Computed values

SrMoO4 (space group I41/amd) (temperature: 300) was studied in r²SCAN, where its four-phonon scattering fraction for heat-carrying modes at 300 K from the Boltzmann transport equation with r2SCAN equals 16 % and its κ-weighted median phonon MFP (r2SCAN, BTE, 300 K) equals 16.8 nm.

As measured, PdAsP (phase not stated) has a band gap of 0.45 eV (ceramic, thermal gap, from data above 550 K, resistivity vs temperature). Within HSE06, PdAsP (space group Cc) is found to have a calculated Eg of 1.01 eV.

Li4SrP2 (space group R-3m) was studied in HSE06, where its volume per atom equals 17.6 Å^3/atom.

Pt2CuAg (space group R-3m) was studied in PBEsol, where its square-wire resistivity ρ (w = 8 nm, T = 300 K) equals 8.5 μΩ·cm.

YSeI (space group Pmmn) was studied in PBE, where its highest hole effective mass in any crystal direction equals 17.43 mₑ, its density of states effective mass of holes mdh equals 1.21 mₑ, its vertical energy spacing from the valence band edge to the next band below equals 0.08 eV, its smallest separation ΔE_min to the next band for near-edge hole states equals 0.02 eV and its limited electron DOS mass equals 1.28 mₑ.

Within r²SCAN, BiSb2Te (space group P-3m1) is found to have a planar-surface αs of 27 %, a localized surface plasmon resonance quality factor −ε1/ε2 at 350 nm of 2.71, a reflectivity at 350 nm of 82 %, a visible light transmission (VLT) at 10 nm film thickness of 17 % and a polarization-dependent reflectance difference (350 nm) of 10 points.

Within r²SCAN+rVV10, CsSCN (space group Pnma) is found to have a calculated Eg of 4.66 eV.

K2S3 (space group Cmc2_1) was studied in an independent-particle absorption spectrum (r²SCAN+rVV10, shifted to HSE06's gap), where its optical birefringence at 589 nm equals 0.490, its RI at 589 nm equals 2.12 and its calculated optical absorption edge minus bandgap equals 0.16 eV.

Within PBEsol, for the best-conducting or the mean polarisation, Sr2PdGa3 (space group P-6m2) (wavelength: 633, thickness: 10) is found to have a lowest plasmon energy (best-conducting or mean polarization) of 11.32 eV.

Within r²SCAN+rVV10, Tl3(BH4)Br2 (space group C222) is found to have a volume per atom of 19.2 Å^3/atom.

Within r²SCAN, monoclinic Li2SO4 is found to have an ε(0) of 4.4.

Within r²SCAN, La2S (space group R-3m) is found to have a net magnetization of 0.00 μB per atom.

Within r²SCAN, Ca2Rh3Si (space group R-3m) is found to have a volume per atom of 17.1 Å^3/atom.

Cs2AgAlI6 (space group Fm-3m) was studied in r²SCAN+rVV10, where its highest hole effective mass in any crystal direction equals 1.22 mₑ, its vertical energy spacing from the valence band edge to the next band below equals 0.00 eV, its closest approach in energy of the next band to the lowest conduction band in the vicinity of the CBM equals 3.95 eV and its smallest separation ΔE_min to the next band for near-edge hole states equals 0.00 eV.

Na2POS2 (space group C2/m) was studied in r²SCAN+rVV10, where its volume per atom equals 19.1 Å^3/atom.

Within r²SCAN, Na3Sc(BO3)2 (space group P-1) is found to have an electronic dielectric constant of 2.84, a min. optical phonon freq. of 110 cm⁻¹, a highest Γ-point phonon frequency including LO–TO splitting of 1405 cm⁻¹ and a reciprocal effective permittivity for polarons (1/ε∞ − 1/ε0) of 0.248.

BeHfF6 (space group R-3) was studied in r²SCAN, where its electronic dielectric constant equals 2.24, its min. optical phonon freq. equals 99 cm⁻¹, its highest Γ-point phonon frequency including LO–TO splitting equals 680 cm⁻¹, its total hyperbolic bandwidth equals 103 cm⁻¹ and its frequency of the softest polar mode equals 171 cm⁻¹.

Ti3PO2 (space group P-3m1) was studied in r²SCAN, where its formation energy from the elements equals -1.96 eV/atom.

MgZnP (space group P-3m1) was studied in HSE06, where its calculated Eg equals 0.42 eV.

Mg3Ga2Al4 (space group P-62m) was studied in r²SCAN, where its volume per atom equals 18.5 Å^3/atom.

NaAlPo2 (space group I4/mcm) was studied in r²SCAN+rVV10, where its formation energy from the elements equals -0.58 eV/atom.

Experiment gives YAl3(BO3)4 (R32) an optical gap of 7.5 eV (ultraviolet transmission cutoff). Within DD-r²SCANH with spin-orbit coupling, YAB (YAl3(BO3)4) (space group R32) is found to have a calculated Eg of 9.32 eV.

Within HSE06, Nd2Ti4O11 (space group C2/c) (remark: 4f levels left out) is found to have a calculated minimum direct energy gap of 4.92 eV.

Within a learned potential (on structures that it relaxed and DFT didn't), NaSnP (space group R3m) (ion: Na, by: vacancy, directions: 1) is found to have a Na vacancy migration barrier from a machine-learned potential of 0.34 eV.

MoAl4 (space group Im-3m) was studied in r²SCAN, where its volume per atom equals 20.3 Å^3/atom.

Ca3InS4 (space group I4/mmm) was studied in r²SCAN+rVV10, where its calculated Eg equals 0.00 eV.

In experiments on CaTiO3 (Pnma), the refractive index is 2.34 (perovskite, mean index) and the size of the birefringence is 0.017 (perovskite, at 589 nm). orthorhombic CaTiO3 (space group Pnma) was studied in HSE06, of the electrons alone, at long wavelengths, where its real part of the refractive index equals 2.235 and its linear birefringence equals 0.007.

K2Ti2O5·2H2O (space group C2/m) was studied in r²SCAN+rVV10, where its formation energy from the elements equals -2.22 eV/atom.

Within PBEsol, ZrNiAl5 (space group P4/mmm) is found to have a volume per atom of 16.0 Å^3/atom.

YbNi2Al3 (space group P6/mmm) was studied in r²SCAN, where its volume per atom equals 15.6 Å^3/atom.

Ba2ScPaO6 (space group Fm-3m) was studied in r²SCAN, of the electrons alone, at long wavelengths, where its linear birefringence equals 0.000 and its real part of the refractive index equals 2.080.

Rb2CO3 (space group P2_1/c) was studied in r²SCAN+rVV10, where its orientation-averaged dn/dp equals 14.68 10⁻³ per GPa, its maximum stress-optic constant C equals 13.5 per TPa, its largest longitudinal-mode acousto-optic figure of merit equals 9.06 10⁻¹⁵ s³/kg and its maximum n⁷p²/(ρv) for Brillouin scattering equals 164.3 10⁻⁹ m² s/kg.